Calculated properties

Heusler Rh2MnGe (space group Fm-3m) by vdW-DF3-opt2 → spin moment of Rh 0.00 μB, spin moment of Mn 3.48 μB
B1 yttrium monosulfide by PBE0 → bulk modulus 103 GPa [lab value: bulk modulus = 93 GPa (powder, high-pressure energy-dispersive XRD)]
orthorhombic silicon diselenide by revPBE+D3 → lattice constant a 5.699 Å, lattice constant b 9.260 Å, lattice constant c 5.790 Å [lab value: a = 6.003 Å (quoted from Pearson's Handbook, on the paper's own axes)]
DyFeO₃ orthoferrite by revPBE+D3 → volume 11.2 Å³/atom [lab value: volume = 11.31 Å³/atom (293 K, diffraction)]